Simulation summary

Heusler LuPd2Sn
functional: DFT (PBEsol)
mean atomic volume: 18.1 Å^3/atom
experiment: volume 18.34 Å³/atom (diffraction)